How well do first-principles methods describe Na2Ca2(CO3)3 (Amm2)?

Band gap. Calculations give 8.83 eV with an optimally tuned hybrid, 9.13 eV with DD-r2SCANH, 7.35 eV with PBE0, 8.22 eV with G0W0 from r2SCAN, 5.32 eV with r2SCAN+rVV10, 4.80 eV with GGA-PBE, 6.66 eV with HSE and 5.44 eV with r²SCAN. Measurements give 6.05 eV (optical gap, powder, UV cutoff edge in diffuse reflectance).

Volume. Calculations give 12.03 Å³/atom with r²SCAN, 12.56 Å³/atom with GGA-PBE, 11.81 Å³/atom with r2SCAN+rVV10, 12.19 Å³/atom with PBE0 and 12.22 Å³/atom with HSE. Experiment gives 12.12 Å³/atom (diffraction) and 12.26 Å³/atom (293 K, diffraction).

Bulk modulus. Calculations give 68 GPa with r²SCAN and 72 GPa with r2SCAN+rVV10. Measurements give 56.6 GPa (single crystal, single-crystal X-ray diffraction to 14 GPa).

Density. Calculations give 2.64 g/cm³ with r²SCAN, 2.69 g/cm³ with r2SCAN+rVV10, 2.61 g/cm³ with PBE0, 2.53 g/cm³ with GGA-PBE and 2.6 g/cm³ with HSE. Measurements give 2.6 g/cm³ (shortite, printed as specific gravity), 2.61 g/cm³ (shortite, X-ray) and 2.629 g/cm³ (shortite, 293 K).

Highest zone-center phonon (calculated without LO-TO splitting). Calculations give 1529 cm⁻¹ with r²SCAN. Measurements give 1513 cm⁻¹ (295 K, Raman spectroscopy).